## TiAl (P4/nmm), -1.5% uniaxial strain along [100]
vdW-DF-cx results
calculated band gap: 0.00 eV
measured: unstrained TiAl (P4/mmm): band gap 0 eV (metallic, no gap)

## ScCu2InO4 (C2/m, monoclinic), +1.5% uniaxial strain along [001], other dimensions held
r2SCAN results
remark: doubtful
hole mass (harmonic mean over directions): 3.679 m_e

## Rb2AuCuO2 (C2/m)
SevenNet-0 (machine-learned potential) results
volume: 26.0 Å³/atom

## KRbSn2O3 (R-3m, rhombohedral), +0.8% biaxial strain in the (0001) plane
HSE06@PBE results
calculated band gap: 1.59 eV